DFT results

Crystal  Space group  Case  Theory  Remark  Result  lab value
TiZr2S6  P-3m1, No. 164  neutral antisite zirconium on the titanium sublattice, 36-atom host supercell  GGA-PBEsol  -  calculated largest eigenvalue gap in the neighborhood of the Fermi level 0.358 eV; calculated gap between the highest occupied and lowest unoccupied levels 0.358 eV  -
beta-CdC2O4  -  silicon replacing carbon, 25% Si substitution  TPSSh  -  calculated largest eigenvalue gap in the neighborhood of the Fermi level 3.593 eV; calculated gap between the highest occupied and lowest unoccupied levels 3.593 eV  -
ZrIn2F6  P-3m1, No. 164  thallium replacing indium, 16.7% Tl substitution  M05-2X  -  calculated largest eigenvalue gap in the neighborhood of the Fermi level 6.192 eV; calculated gap between the highest occupied and lowest unoccupied levels 6.192 eV  -
ZnCd3S3Te  R3m, No. 160  selenium replacing tellurium, substitution level 1/4  DD-r2SCANH  -  calculated largest eigenvalue gap in the neighborhood of the Fermi level 2.016 eV; calculated gap between the highest occupied and lowest unoccupied levels 2.016 eV  -
t-ZrO2  -  barium replacing zirconium, substitution level 1/16  PBE0  -  calculated largest eigenvalue gap in the neighborhood of the Fermi level 6.210 eV; calculated gap between the highest occupied and lowest unoccupied levels 6.210 eV  undoped ZrO2 (tetragonal, P42/nmc): band gap = 5.8 eV
SiO2  I41/amd, No. 141  nitrogen replacing oxygen (site 1 of 3), 6.25% N substitution  HSE  -  calculated largest eigenvalue gap in the neighborhood of the Fermi level 3.495 eV; calculated gap between the highest occupied and lowest unoccupied levels 2.757 eV; net spin magnetization integrated over the cell 1 μ_B; largest atomic spin magnetic moment 0.613 μ_B  undoped SiO2 (amorphous, fused silica): band gap = 9.0 eV (298 K)
AgC2N2H4S  P-1, No. 2  cadmium replacing silver, substitution level 1/6  HSE  -  calculated largest eigenvalue gap in the neighborhood of the Fermi level 1.904 eV; calculated gap between the highest occupied and lowest unoccupied levels 1.038 eV; net spin magnetization integrated over the cell 1 μ_B; largest atomic spin magnetic moment 0.279 μ_B  -
Te  P212121  Bi substituting for Te (site 2 of 4), 1 in 32  HSE  -  calculated largest eigenvalue gap in the neighborhood of the Fermi level 0.885 eV; calculated gap between the highest occupied and lowest unoccupied levels 0.000 eV  undoped Te (P3121): band gap = 0.33 eV
ordered In0.375Al0.625N  Cm, No. 8  -  RS-DDH  -  calculated largest eigenvalue gap in the neighborhood of the Fermi level 3.163 eV; calculated gap between the highest occupied and lowest unoccupied levels 3.163 eV  -
ZrSeTe  -  iodine replacing selenium in a sheet, substitution level 1/12  HSE  -  calculated largest eigenvalue gap in the neighborhood of the Fermi level 0.406 eV; calculated gap between the highest occupied and lowest unoccupied levels 0.000 eV  -
PbSrNa2Cl6  R3, No. 146  -  r2SCAN+rVV10  -  calculated largest eigenvalue gap in the neighborhood of the Fermi level 4.731 eV; calculated gap between the highest occupied and lowest unoccupied levels 4.731 eV  -
PtBr2I2  P-1  neutral I-on-Br antisite (site 1 of 2), 30-atom cell  DD-RSH-CAM  -  calculated largest eigenvalue gap in the neighborhood of the Fermi level 1.719 eV; calculated gap between the highest occupied and lowest unoccupied levels 1.719 eV  -
AcNaTe2  R-3m, No. 166  -  SCAN+rVV10  -  calculated largest eigenvalue gap in the neighborhood of the Fermi level 1.991 eV; calculated gap between the highest occupied and lowest unoccupied levels 1.991 eV  -
Li2CO3  P63/mcm  neutral C vacancy, 36-atom cell  HSE  -  calculated largest eigenvalue gap in the neighborhood of the Fermi level 5.038 eV; calculated gap between the highest occupied and lowest unoccupied levels 5.038 eV  undoped Li2CO3 (C2/c): optical gap = 7.5 eV (roughly, between 7.1 and 7.6 eV by the onset's assumed shape, at 295 K, by reflection electron energy loss spectroscopy)
RuRbCl6  R-3m, No. 166  fluorine replacing chlorine, substitution level 1/24  HSE  -  calculated largest eigenvalue gap in the neighborhood of the Fermi level 1.801 eV; calculated gap between the highest occupied and lowest unoccupied levels 1.801 eV; net spin magnetization integrated over the cell 0.000 μ_B; largest atomic spin magnetic moment 2.042 μ_B  -
ZrICl  C2/m, No. 12  bromine replacing chlorine, 12.5% Br substitution  HISS  -  calculated largest eigenvalue gap in the neighborhood of the Fermi level 1.220 eV; calculated gap between the highest occupied and lowest unoccupied levels 1.220 eV  -
kapellasite (H6Cu3ZnO6Cl2)  -  silver replacing copper, substitution level 1/6  HSE  doubtful: the moment doesn't fit the electron count, so bands are partly filled on this k-mesh  calculated largest eigenvalue gap in the neighborhood of the Fermi level 2.082 eV; calculated gap between the highest occupied and lowest unoccupied levels 0.000 eV; net spin magnetization integrated over the cell 5 μ_B; largest atomic spin magnetic moment 0.744 μ_B  -
V3Ba2O9  P21, No. 4  -  HSE  doubtful  calculated largest eigenvalue gap in the neighborhood of the Fermi level 2.888 eV  -
NbTaLa2O8  C2, No. 5  neutral argon at an interstitial site, 24-atom host supercell  B3PW91  -  calculated largest eigenvalue gap in the neighborhood of the Fermi level 5.218 eV; calculated gap between the highest occupied and lowest unoccupied levels 5.218 eV  -
SnCuYS3  Ama2, No. 40  cobalt replacing copper, substitution level 1/6  optB88-vdW  doubtful  calculated largest eigenvalue gap in the neighborhood of the Fermi level 0.269 eV  -
MnLiPO5  P-1, No. 2  nitrogen replacing phosphorus, substitution level 1/4  optPBE-vdW  -  calculated largest eigenvalue gap in the neighborhood of the Fermi level 0.771 eV; calculated gap between the highest occupied and lowest unoccupied levels 0.771 eV  -
galena (PbS)  -  ruthenium replacing lead, substitution level 1/16  GGA-PBEsol  -  calculated largest eigenvalue gap in the neighborhood of the Fermi level 0.517 eV; calculated gap between the highest occupied and lowest unoccupied levels 0.000 eV  undoped PbS (cubic, Fm-3m): band gap = 0.41 eV (298 K)
FeBa3O4  R-3c, No. 167  neutral argon at an interstitial site, 32-atom host supercell  MN12-SX  -  calculated largest eigenvalue gap in the neighborhood of the Fermi level 2.031 eV; calculated gap between the highest occupied and lowest unoccupied levels 2.031 eV; net spin magnetization integrated over the cell 16 μ_B; largest atomic spin magnetic moment 3.629 μ_B  -
Ni2La2O5  C2/c, No. 15  -  HSE  -  calculated largest eigenvalue gap in the neighborhood of the Fermi level 2.296 eV; calculated gap between the highest occupied and lowest unoccupied levels 2.296 eV; largest atomic spin magnetic moment 1.702 μ_B  -